First-principles data

Within PBE, MnNbP2 (P-3m1) is found to have a volume of 14.4 Å³ per atom.
As measured, WS2 (R3m) has an ionisation energy of 5.74 eV (film, 1 layer). A sheet of WS2 (P63/mmc) (1 layer) was studied in optB88-vdW, where its ionization potential equals 5.94 eV.
NiAgCu2Al2(110) (P4mm, #99) (6.4 Å thin film) was studied in AM05 (remark: doubtful: it includes the strain energy of another functional's geometry), where its surface energy equals 1.55 J/m².
w-indium nitride(11-20) (7.1 Å thin film) was studied in LDA (remark: doubtful: it includes the strain energy of another functional's geometry), where its surface energy equals 1.59 J/m².
Within rSCAN, LaScTaNbO8 (I-4, #82) is found to have an energy of formation of -3.39 eV per atom.
Within PET-OMat-S (machine-learned potential), PtAg (P-6m2, #187) is found to have a volume of 16.4 Å³ per atom.
The v_Sb^0 defect (next to 3 Se and 2 Te) in a sheet of As2Sb2Se3Te3 (pure-element reservoirs, 30-atom supercell) was studied in PBE, where its defect formation energy equals 1.24 eV.
rock-salt scandium nitride(001) (Fm-3m, #225) (18.1 Å thin film) was studied in PBE, where its surface energy equals 1.18 J/m².